Computed values

Substitutional Ge on the Ga site (site 3 of 3) in monoclinic Ga3Al2As4Sb (Cm) (1 in every 9 substituted) was studied in GGA-PBE (remark: doubtful: it includes the strain energy of another functional's geometry), where its ΔE_sub equals 1.07 eV.
As measured, GaN (P63mc) has an ionisation energy of 7.5 eV (p-type; sum of electron affinity and band gap). Within PBE0@PBE, a (110)-oriented surface of zincblende GaN (F-43m) (6.4-Å-thick slab) is found to have an ionization energy of 7.01 eV.
Within PBE+D3(BJ), Hf2ZrTiS8 (C2/m) is found to have a directional harmonic mean hole mass ⟨1/m_h*⟩⁻¹ of 0.587 m_0.
In experiments on TiO2 (P42/mnm), the ionisation energy is 7.36 eV (single crystal, (001) face, photoelectron spectroscopy). A (001)-oriented surface of orthorhombic TiO2 (titanium oxide) (Pnma) (4.5-Å-thick slab) was studied in r²SCAN, where its ionization energy equals 6.69 eV.